DFT results

With DFT (PBEsol), we obtain for hexagonal ZrMn₆Ge₆ in P6/mmm (spins 120° order) a DOS within ~0.4 eV of EF of 1.036 states/eV per atom, a max. atomic spin moment ms of 1.554 Bohr magnetons and an energy difference ΔE with respect to the FM-initialised solution of 165.4 meV per Mn atom. Experiment gives ZrMn6Ge6 (P6/mmm) an ordered moment of 2.15 μB (for Mn, 2 K, neutron powder diffraction). Calculations on rhombohedral VSb₃Te₈ in R-3m with r²SCAN+D3(BJ) yield a DOS within ~0.4 eV of EF of 0.531 states/eV per atom, a spin polarization ratio near the Fermi energy of 5.88 % and a max. atomic spin moment ms of 1.854 Bohr magnetons. Calculations on hexagonal Hf₂RuAl₃ in P6₃/mmc (+2.4% uniaxial strain along [11-20]) with DFT (LDA) yield a DOS within ~0.4 eV of EF of 0.789 states/eV per atom. With DFT (PBEsol), we obtain for trigonal Nb₃Fe₈Zn in P3m1 (remark: not the ground state) a DOS within ~0.4 eV of EF of 1.166 states/eV per atom, a spin polarization ratio near the Fermi energy of -3.34 % and a max. atomic spin moment ms of 1.187 Bohr magnetons.